formula  space group  system  method  volume [Å³/atom]  experimental value
rhombohedral ZnGaPS  R3m, #160  biaxially strained by -1% in the (0001) plane  DFT (LDA)  19.1  -
gamma-indium monoselenide  R3m, #160  at 4.5 gigapascals  PBEsol+D3  25.2  -
rock salt zirconium nitride  -  -  DFT-PBEsol  11.9  volume = 11.99 Å³/atom (diffraction)
orthorhombic SiSn  Imm2, #44  -  SevenNet-0 (machine-learned potential)  27.3  -
tetragonal TiNbN₂  P4/mmm, #123  -  DFT-PBEsol  9.9  -
trigonal Cd₄Hg₂SeS₅  P3m1, #156  -  DFT-r2SCAN  26.2  -
rhombohedral Ga₈P₅As₂Sb  R3m, #160  -  GFN1-xTB (tight binding)  23.6  -
cubic Mo₆CoIr  Pm-3, #200  -  PET-OMat-S (machine-learned potential)  15.0  -